[r2SCAN meta-GGA] tetragonal zinc beryllium sulfide (Zn4BeS5) (space group I-4): net magnetization = 0.00 μB per atom
[r2SCAN meta-GGA] Ta3AlC2 (space group P63/mmc): formation energy per atom = -0.65 eV/atom
[r2SCAN meta-GGA] Sc3MgCo2 (space group P4/mmm): shear modulus = 51 GPa, Young's modulus of elasticity = 123 GPa
[r²SCAN+DMFT at 600 K with a fixed double counting] monoclinic BaCuB2O5 (space group C2), double counting: fixed, bands: r2scan, kelvin: 600: spectral weight on magnetic ions normalised to the total at the poorer edge of the DMFT energy gap, assigned 0 if there is no gap or a broad band sets it = 32 %
[r2SCAN meta-GGA] tetragonal Fe-Co compound Fe3Co4 (space group I4/mmm), (105) facet: surface energy γ = 2.84 J m⁻²
[r2SCAN meta-GGA] tetragonal niobium nickel arsenide (NbNi4As2) (space group P42/mnm), (211) facet, spin-paired calculation: E_vac − EF = 4.73 eV
[r2SCAN meta-GGA] trigonal sodium vanadium oxide (Na3V3O8) (space group P-3m1) (remark: the magnetic order is undecided): maximum on-site magnetic moment = 1.34 μB, saturation magnetization = 0.00 T
[r²SCAN+rVV10] orthorhombic potassium palladium arsenide (K2PdAs2) (space group Cmcm): calculated VBM–CBM gap = 0.84 eV
[r2SCAN meta-GGA] α-cesium monoantimonide: V/N = 48.3 Å3/atom [expt.: volume 46.16 Å³/atom (diffraction)]
[r2SCAN meta-GGA] CoRh2Se4 (space group C2/m): bulk elastic modulus = 84 GPa
[r2SCAN meta-GGA] hexagonal zirconium(II) oxide: shear modulus = 127 GPa, Young's modulus of elasticity = 316 GPa
[r2SCAN meta-GGA] SrHg5 (space group P6/mmm): ρ_calc = 10.95 g/cm^3, E_compound − E_competing phases = 105 meV/atom, cohesive energy of the solid = 0.91 eV/atom, N(EF) = 0.42 per eV per atom
[r2SCAN meta-GGA] orthorhombic yttrium aluminum nitride (YAl3N4) (space group Pmn21): calculated VBM–CBM gap = 3.53 eV
[r2SCAN meta-GGA] MnAlB4 (space group P6/mmm), no spin: formation energy per atom = 0.02 eV/atom
[r²SCAN+D4] monoclinic C4S2F12 (space group P21/c): lattice energy = 77.9 kJ mol⁻¹
[the RPA on the bulk modulus (on r²SCAN's orbitals)] In3S (space group R-3m): B0 (RPA) = 40.6 GPa